Computed values

PBEsol gives Be2Zn2STe3 in Pmm2 a lowest zone-centre optic mode frequency (negative when imaginary) of 47.91 1/cm, an average high-frequency dielectric constant of 7.788, an orientation-averaged phonon thermal conductivity at 300 K of 11.34 W/(m·K), a mean κ_lat of the monoisotopic crystal at T = 300 K of 11.99 W/(m·K) and an orientationally averaged refractive index in the long-wavelength limit of 2.791.
HISS predicts that SrMgAgAl₂ in Imm2 (same cell size and shape as SrMgInAl₂) has a density of states within about 0.2 eV of the Fermi energy of 0.413 states/eV per atom.
PET-OMat-S (machine-learned potential) gives Sn₂Ge₃Se₂TeS₂ in Cm a volume per atom of 26 Å³ per atom.
PET-MAD-S 1.6 (machine-learned potential) gives CsBeP in P6̄m2 (remark: without LO-TO splitting) a highest-frequency Γ mode without LO–TO splitting of 565 1/cm.
r²SCAN+rVV10+SOC predicts that ZrVS₃Se in P3m1 has a magnetic moment per atom of 0.2 μ_B/atom.
PBEsol gives MnNiIrPt in Pmmm a density of states within about 0.2 eV of the Fermi energy of 1.036 states/eV per atom, an average Fermi velocity of 3.111 10⁵ m/s, a spin polarization P close to the Fermi level of 37.15 %, a Hill-averaged shear modulus G_H of 135.0 GPa, a polycrystalline Young's modulus (Hill) of 345.9 GPa and a maximum local spin moment of 3.033 μ_B.
r²SCAN gives LiInGeF6 in P312 a reciprocal of the direction-averaged inverse hole effective mass of 1.380 m₀.
As measured, unstrained CaTe (Fm-3m) has an optical gap of 4.1 eV. LDA gives rock-salt CaTe in Fm-3m (-1.2% biaxial strain in the (001) plane) a computed band gap of 1.4 eV.